Calculated properties

compound; symmetry; observed; functional; volume [Å³/atom]
La7TmNb24O72; Cm; -; DFT (r2SCAN); 14
Tl2ZrTe3; P21/m, No. 11; -; r2SCAN+rVV10; 33
Sc8OsSi7O28; Cm, No. 8; -; r2SCAN0; 12
Bi4TeS2; R-3m; -; rev-vdW-DF2; 30
CuPtPS2; Cmc21, No. 36; -; DFT (r2SCAN); 17
ThGeTe; I4/mmm; -; DFT (r2SCAN); 27
MnAl15Sn8O32; P1, No. 1; -; DFT (r2SCAN); 14
tetragonal barium titanate; P4mm, No. 99; volume = 12.86 Å³/atom (diffraction); r2SCAN+rVV10; 13